Calculated properties

We ran PBEsol on Al3NP2 (Imm2, #44) (at 10 GPa) (remark: without LO-TO splitting) and found that its highest phonon wavenumber at q = 0 (without LO–TO splitting) is 720 cm-1.
When MoN2 (P6_3/mmc, #194) (+2.4% uniaxial strain along [11-20]) is calculated with PBEsol, the strain energy is 7.098 meV/atom and the uniaxial stress σ (positive in tension) is 10.15 GPa.
We ran r2SCAN on SrInN (P4/nmm, #129) and found that its ρ is 5.746 g cm⁻³, its mean nearest-neighbor separation is 2.229 Å, its lattice constant a is 3.885 Å, its length of lattice vector c is 8.289 Å and its average In-site bond length (first coordination sphere) is 2.070 Å.
We ran r2SCAN on MgTiPd2 (Immm, #71) and found that its near-Fermi-level density of states (DOS, window half-width ≈ 0.4 eV) is 0.785 states/eV per atom and its max. Γ phonon freq. (computed cell) is 299.8 cm-1.
When ordered Ga2Sb0.5As0.5Bi (I-4, #82) is calculated with PBEsol, the Voigt–Reuss–Hill shear modulus is 27.35 GPa, the VRH Young's modulus is 69.30 GPa, the max. Γ phonon freq. (computed cell) is 233.4 cm-1, the mixing enthalpy with respect to I-42d Ga2SbBi and I-42d Ga2AsBi is 4.410 meV/atom, the Poisson's ratio ν_H in the Hill approximation is 0.267 and the speed of sound (longitudinal, polycrystalline) is 3.628 km/s.
When ordered Hf1.5Zr0.5CS (P3m1, #156) is calculated with HSE06, the calculated band gap is 0.00 eV.
When Sr2Mg3O5 (Immm, #71) (-0.8% uniaxial strain along [001]) is calculated with HISS, the calculated direct gap E_g,dir is 4.233 eV, the strain energy is 0.545 meV/atom and the uniaxial stress σ (positive in tension) is -1.726 GPa.
When KIBr2 (P6_3/mmc, #194) is calculated with LDA, the relative permittivity ε_r (electronic contribution, averaged over directions) is 3.348, the mean long-wavelength refractive index is 1.830 and the birefringence (n_e − n_o) is 0.748.
When Zr2ZnN (C2/m) is calculated with PET-OMat-S (machine-learned potential), the max. Γ phonon freq. (computed cell) is 506.8 cm-1.
When wurtzite BP (P6_3mc, #186) (+1.6% uniaxial strain along [0001]) is calculated with r2SCAN, the average volume per atom is 11.8 A^3/atom. When unstrained BP (F-43m) is measured, the volume is 11.68 Å³/atom (diffraction).
We ran r2SCAN on TiCo2In (Fm-3m) (remark: doubtful) and found that its average volume per atom is 13.8 A^3/atom.
We ran PET-OMat-S (machine-learned potential) on Mg3HgTe4 (P-43m) (+1.5% uniaxial strain along [001]) and found that its strain energy is 0.522 meV/atom and its uniaxial stress σ (positive in tension) is 0.311 GPa.
We ran PET-OMAD-S (machine-learned potential) on SrBiAsO6 (P312, #149) (-1.2% biaxial strain in the (0001) plane) and found that its softest optical mode frequency at q = 0 (negative if unstable) is 106.0 cm-1.
We ran MACE-MPA-0 (machine-learned potential) on ordered Mg0.5Zn0.5Hf0.25Zr1.75 (I4mm, #107) (+1% uniaxial strain along [001]) and found that its strain energy is 0.185 meV/atom and its uniaxial stress σ (positive in tension) is 0.284 GPa.
When Ba2Sr4Se3Te3 (C2/m) is calculated with DSH, the calculated band gap is 3.05 eV.
When SrCo2As2 (I4/mmm, #139) is calculated with WC, the net magnetic moment μ is 0.22 Bohr magnetons per atom.
When Co2Fe3 (C2/m, #12) (+2.4% biaxial strain in the (001) plane, other dimensions held) is calculated with HSE06, the calculated band gap is 0.00 eV.
When CuAgHgSiTe4 (I-4) is calculated with HSE06, the heat of formation is -0.22 eV/atom.
When Sc2TaAsO8 (Cmmm, #65) is calculated with r2SCAN, the average volume per atom is 11.2 A^3/atom.
We ran PBEsol on vacancy-ordered double perovskite Cs2HfBr6 (started as I4/m) and found that its total (electronic + ionic) dielectric constant is 7.4.
We ran MACE-MPA-0 (machine-learned potential) on In2Ti2O7 (C2/m, #12) (-3% biaxial strain in the (001) plane, other dimensions held) and found that its softest optical mode frequency at q = 0 (negative if unstable) is 84.72 cm-1.
When CdAt2 (R-3m, #166) (at 1.5 GPa) is calculated with PET-MAD-S 1.6+D3(BJ) (machine-learned potential) (remark: without LO-TO splitting), the highest phonon wavenumber at q = 0 (without LO–TO splitting) is 134 cm-1.
When Hf2Ru6C (Fm-3m, #225) is calculated with r2SCAN, the average volume per atom is 14.0 A^3/atom.
We ran r2SCAN+SOC on Hf2Ta2CN3 (P3m1) and found that its average volume per atom is 11.2 A^3/atom.